DFT results

crystal & space group & case & experimental value & functional & remark & result \\
\hline
Zn₅S₂Se₂Te & I-4m2, tetragonal & uniaxially strained by +1% along [001] & - & DFT (PBEsol) & without LO-TO splitting & highest zone-center phonon 302 cm⁻¹ \\
otavite (CdCO3) & R-3c & - & - & MS2 & - & electron effective mass 0.56 electron masses \\
Ti₂CN & P-6m2, hexagonal & - & - & PET-OMAD-S (machine-learned potential) & - & volume 11.4 Å³ per atom \\
PdNi2Sn2 & Pmma & - & - & DFT (PBE) & - & largest spin moment on one atom 0.000 μB \\
BaAl₄ & I4/mmm, tetragonal & uniaxially strained by +0.75% along [001] & - & DFT (PBEsol) & - & density of states within about 0.2 eV of the Fermi level 0.271 states/eV per atom; energy relative to the unstrained cell 0.345 meV/atom; uniaxial stress, positive in tension 0.682 GPa \\
rock salt InN & Fm-3m, cubic & - & - & DFT (PBEsol) & - & shear modulus (Hill average) 105.5 GPa; Young's modulus (Hill average) 265.0 GPa; elastic constant C11 290.6 GPa; elastic constant C12 125.8 GPa; elastic constant C44 124.5 GPa; Poisson's ratio (Hill average) 0.256 \\
CuAu-type InGaAs₂ & - & - & - & DFT (PBEsol) & without LO-TO splitting & highest zone-center phonon 242 cm⁻¹ \\
AuBiSe2 & P3m1 & at 8 GPa & - & DFT (PBEsol) & - & density of states within about 0.2 eV of the Fermi level 0.701 states/eV per atom \\
TiO₂(B) & C2/m, monoclinic & - & - & DFT (PBEsol) & - & shortest distance from Ti to its first shell of neighbours 1.766 Å; longest distance from Ti to its first shell of neighbours 2.120 Å \\
Hf7V & P-6m2 & - & - & DFT (PBE) & doubtful & calculated band gap 0.00 eV \\
InScPBr & P4mm, tetragonal & - & - & PET-OMat-S (machine-learned potential) & doubtful: it includes the strain energy of another functional's geometry & formation energy -0.77 eV per atom \\
Mg₂AuCu₃ & R-3m, rhombohedral & - & - & SevenNet-l3i5 (machine-learned potential) & - & shear modulus (Hill average) 29.26 GPa; Young's modulus (Hill average) 79.75 GPa; elastic constant C11 141.0 GPa; elastic constant C12 74.97 GPa; elastic constant C13 75.61 GPa; elastic constant C33 137.3 GPa \\
CoCu & Pm-3m, cubic & under 10 GPa & - & r2SCAN+rVV10 & - & density of states within about 0.2 eV of the Fermi level 0.758 states/eV per atom; mean Fermi velocity 4.062 10⁵ m/s; spin polarisation near the Fermi level -61.98 %; largest spin moment on one atom 1.702 μB \\
CoFe₂Ni & P3m1, trigonal & constrained to the CoPd₂Ni lattice & - & DFT (PBEsol) & - & density of states within about 0.2 eV of the Fermi level 1.241 states/eV per atom; mean Fermi velocity 2.108 10⁵ m/s; spin polarisation near the Fermi level -72.85 %; largest spin moment on one atom 2.693 μB \\
CaFe₂Se₄ & Fd-3m, cubic & - & - & MACE-MPA-0 (machine-learned potential) & not the ground state & lowest optical phonon at the zone centre (negative if imaginary) 60.61 cm⁻¹ \\
MgCo2O3 & P3m1 & - & - & rigid-ion Morse (force field) & not the ground state & lowest optical phonon at the zone centre (negative if imaginary) 80.20 cm⁻¹ \\
Sr₂TiSnO₆ & P4/mmm, tetragonal & - & - & MACE-MPA-0 (machine-learned potential) & - & shear modulus (Hill average) 94.28 GPa; Young's modulus (Hill average) 235.1 GPa; elastic constant C11 286.2 GPa; elastic constant C12 86.16 GPa; elastic constant C13 87.34 GPa; elastic constant C33 300.6 GPa \\
ScAlO3 & - & sheet & - & HSE06 hybrid DFT & doubtful & electron affinity 5.27 eV \\
YAl₇N₈ & Cmmm, orthorhombic & - & - & DFT (PBE) & doubtful & electron effective mass 0.40 electron masses \\
Ge₃SiO₈ & C2/m, monoclinic & uniaxial [001] strain of +2%, laterally clamped & - & LAK & - & electron effective mass 0.30 electron masses \\
Cd2Zn2S3Se & P3m1 & - & - & DFT (PBEsol) & - & hole mass (harmonic mean over directions) 0.324 m_e \\
defect chalcopyrite ZnIn₂Se₄ & - & +1% biaxial strain parallel to (001) & unstrained ZnIn2Se4 (I-4): volume 26.60 Å³/atom (diffraction) & PET-OMAD-S (machine-learned potential) & - & volume 26.7 Å³ per atom \\
γ-Ca2SiO4 & Pnma & +2.4% biaxial strain in the (010) plane & unstrained Ca2SiO4 (Pnma): volume 13.81 Å³/atom (diffraction) & DFT (PBEsol) & - & volume 14.0 Å³ per atom \\
BaNb₄V₂O₁₆ & Amm2, orthorhombic & - & - & PBE+U & - & formation energy -2.81 eV per atom \\